LaYNb2O8 (C2) by r²SCAN (remark: doubtful: it includes the strain energy of another functional's geometry) => ΔHf -3.37 eV per atom
CuAsS, (001) film, about 11 Å thick by GGA-PBE => E_vac − EF 4.80 eV
LuYAl2O6 (Imm2), zirconium substituting for lutetium, 1 in 4 by GGA-PBE => M_tot per cell 1 μB
wurtzite gallium arsenide (P63mc) by PBE+D3(BJ) => calculated smallest direct gap 0.467 eV [observed: GaAs (zincblende, F-43m): band gap 1.42 eV (300 K, spectroscopic ellipsometry)]
Hf5ZrN6 (P-6m2) by rSCAN => ΔHf -1.99 eV per atom
Hf2ZrCN2 (I4/mmm), neutral carbon vacancy, 30-atom cell by GGA-PBEsol => electronic density of states near the Fermi level (within about 0.4 eV) 0.296 states/eV per atom
Ni3S2 (R32), (10-11) surface, 12.0 Å film by GGA-PBEsol => mean nearest-neighbor separation 2.198 Å, film thickness measured between the outermost atomic centers 10.08 Å, minimum interatomic distance 2.168 Å
Ta3Ge5Si (C2), neutral tantalum vacancy (next to 9 Ge and 1 Si), 27-atom cell, from the pure elements by LDA (remark: doubtful: it includes the strain energy of another functional's geometry) => defect formation enthalpy ΔHf 2.65 eV
PtNiSi2 (P4mm), Co substituting for Pt, 1 in 8 by r²SCAN => a-axis lattice constant 3.264 Å, lattice constant c 4.812 Å, mean dopant-site bond length (CN = 6) 2.349 Å, relative variation of the volume per atom -1.922 %
ordered Mg0.5Zn0.5S0.25Se0.75 (P3m1), aluminum substituting for zinc (next to 4 Se), 25% Al by r²SCAN (remark: doubtful) => M_tot per cell 0.343 μB, highest spin magnetic moment among all atomic sites 0.075 μB
ScYN2 (P4/mmm), neutral N vacancy (next to 4 Sc and 2 Y), 32-atom cell, from the pure elements by SevenNet-l3i5 (machine-learned potential) => defect formation enthalpy ΔHf 2.92 eV
CaSc2CO2 (I4/mmm) by SevenNet-0 (machine-learned potential) => lowest zone-center optical phonon frequency (negative if imaginary) 138.4 1/cm
CuAu-ordered GaAs0.5P0.5 (P-4m2) by GGA-PBE => D_calc 4.581 g/cm3, mean nearest-neighbor separation 2.420 Å, P–neighbour distance averaged over the 4 closest atoms 2.405 Å, As–neighbour distance averaged over the 4 closest atoms 2.465 Å
M-yttrium tantalate by PBE0@PBE => calculated smallest direct gap 6.760 eV [observed: optical gap 5.0 eV (single crystal, absorption edge from Tauc plots of polarized transmittance)]
InAl2P3 (Imm2), (100) face, 7.9 Å film by GGA-PBEsol => EA 4.26 eV
GaAlSb2 (P3m1), neutral Sb-on-Ga antisite, 36-atom cell by LDA (remark: doubtful) => M_tot per cell 0.135 μB, highest spin magnetic moment among all atomic sites 0.023 μB
CoNi3Si8 (P4/mmm), Mn substituting for Ni (site 2 of 2), 1 in 12 by SevenNet-l3i5 (machine-learned potential) => substitution energy E_sub -0.68 eV
NbSSe (R3m) by vdW-DF => electronic density of states near the Fermi level (within about 0.2 eV) 0.900 states/eV per atom, mean Fermi speed 2.317 10⁵ m/s
orthorhombic lanthanum titanium trioxide (Pnma), (001) face, 5.5 Å film by GGA-PBE => electronic density of states near the Fermi level (within about 0.2 eV) 0.535 states/eV per atom
ordered Hf0.6Ti0.4N (C2/m) by PET-MAD-S 1.6 (machine-learned potential) => G_Hill 139.4 GPa, Young's modulus (Voigt–Reuss–Hill average) 347.5 GPa, VRH Poisson's ratio 0.247, polycrystalline P-wave velocity 6.222 km s⁻¹, transverse elastic wave velocity in the polycrystal 3.607 km s⁻¹, Debye temperature ΘD from the average sound velocity 538.0 K
Hf3ZrNb4N8 (P-6m2) by GGA-PBE (remark: doubtful: it includes the strain energy of another functional's geometry) => energy relative to the composition-weighted average of HfNbN2 and ZrNbN2 in their P-6m2 forms 0.385 meV per atom
LaCu2Sn2 (P4/nmm), (100) face, 8.9 Å film by PBE+D3(BJ) => electronic density of states near the Fermi level (within about 0.2 eV) 0.538 states/eV per atom
HfTa2C3 (C2/m), niobium substituting for tantalum, 1 in 10 by r²SCAN => a-axis lattice constant 5.531 Å, b-axis lattice constant 9.577 Å, lattice constant c 3.193 Å, mean dopant-site bond length (CN = 6) 2.268 Å, relative variation of the volume per atom 0.114 %
Ba2CuO2Te (P4/mmm), iron substituting for copper, 1 in 4 by GGA-PBE => a-axis lattice constant 4.178 Å, lattice constant c 7.941 Å, mean dopant-site bond length (CN = 4) 1.891 Å, relative variation of the volume per atom 0.600 %
BaCu2O2 (I41/amd) by GGA-PBE => volume 17.0 Å3/atom [observed: volume 16.48 Å³/atom (diffraction)]
SnOS (P213), tantalum substituting for tin, 1 in 8 by GGA-PBEsol => substitution energy E_sub -3.24 eV
Ru3Rh4 (C2/m) by PET-OMAD-S (machine-learned potential) => bulk modulus 295 GPa
Lu2SO2 (Ima2) by PBEsol+D3 => volume 15.9 Å3/atom
SnGe2 (P3m1), Mn substituting for Sn (site 2 of 2), 1 in 8 by GGA-PBEsol => electronic density of states near the Fermi level (within about 0.4 eV) 0.202 states/eV per atom, spin polarisation in the vicinity of the Fermi level 28.32 %, M_tot per cell 3.498 μB, highest spin magnetic moment among all atomic sites 3.171 μB
FeNi5Ga2N2 (I4/mmm) by PET-OMat-S (machine-learned potential) => G_Hill 62.70 GPa, Young's modulus (Voigt–Reuss–Hill average) 169.7 GPa, maximum zone-centre phonon frequency ω_max of the modelled cell 678.0 1/cm, energy relative to the composition-weighted average of Fe3GaN and Ni3GaN in their Pm-3m forms -18.56 meV per atom, VRH Poisson's ratio 0.353, polycrystalline P-wave velocity 5.899 km s⁻¹
orthorhombic perovskite strontium hafnate (Pnma), (100) face, 8.6 Å film by LDA => EA 2.29 eV
Hf2ZrNbN4 (Cmmm), neutral niobium vacancy, 32-atom cell by GGA-PBEsol => electronic density of states near the Fermi level (within about 0.4 eV) 0.295 states/eV per atom